With DFT-PBEsol, we obtain for monoclinic AsB3O6 [C2, No. 5] a low-frequency dielectric constant of 9.4.
With PBE+D3(BJ), we obtain for hexagonal MoS4W [P-6m2, No. 187] (+2.4% biaxial strain parallel to (0001), zero out-of-plane strain) (remark: doubtful) a low-frequency dielectric constant of 12.5.
Calculations on NaCl-type HLi (sheared by +5.4% between the [110] and [001] axes) with DFT-PBEsol yield a low-frequency dielectric constant of 14.1. Experiment gives unstrained HLi (Fm-3m) a static permittivity of 13.2 (298 K, 6Li isotope).
Calculations on AlPO4 [I-4] (-2% biaxial strain in the (001) plane) with DFT-PBEsol yield a low-frequency dielectric constant of 3.9. In experiments on unstrained AlPO4 (phase not stated), the static permittivity is 3 (microwave dielectric ceramic).
With DFT-r2SCAN, we obtain for trigonal InN2Sc [P3m1, No. 156] (biaxially strained by -3% in the (0001) plane) a low-frequency dielectric constant of 11.5.
Calculations on Cu2GaInO4 [P-3m1] with DFT-PBEsol (remark: doubtful) yield a low-frequency dielectric constant of 10.1.
With PBE+D3(BJ), we obtain for zinc blende AlAs [F-43m, No. 216] a low-frequency dielectric constant of 11.3. In the lab, it shows a static permittivity of 10.06 (300 K).
With DFT-PBEsol, we obtain for β-NaS [P63/mmc] (remark: doubtful) a low-frequency dielectric constant of 7.9.
Calculations on O3-CoNaO2 with DFT-PBEsol (remark: doubtful) yield a low-frequency dielectric constant of 11.0.
With DFT-PBE, we obtain for NaCl-type MgSe a low-frequency dielectric constant of 19.7.
With DFT-PBE, we obtain for CdF2 [Pnma] (on the lattice of CaF2) a low-frequency dielectric constant of 14.7. Measurements on unstrained CdF2 (Fm-3m) find a static permittivity of 8.33 (300 K, at 0.1-10 MHz).
With DFT-PBEsol, we obtain for rutile GeO2 [P42/mnm] (at 10 GPa) a low-frequency dielectric constant of 12.6. Experiment gives GeO2 (P42/mnm) at ambient pressure a static permittivity of 14.5 (single crystal, in the basal plane, infrared reflectance).
Calculations on rhombohedral AlO3Y [R3m, No. 160] with DFT-PBEsol yield a low-frequency dielectric constant of 12.5. Experiment gives AlO3Y (Pnma) a static permittivity of 15.7 (at 10 GHz).
Calculations on InPS4 [I-4] (+2% biaxial strain in the (001) plane, other dimensions held) with DFT-PBE yield a low-frequency dielectric constant of 8.9.
Calculations on cubic H2Sr [Fm-3m, No. 225] with DFT-PBEsol yield a low-frequency dielectric constant of 9.3.
Calculations on w-AlN (biaxially strained by +1.6% in the (10-10) plane) with PBE+D3(BJ) yield a low-frequency dielectric constant of 8.7. Measurements on unstrained AlN (wurtzite, P63mc) find a static permittivity of 8.5 (approximate).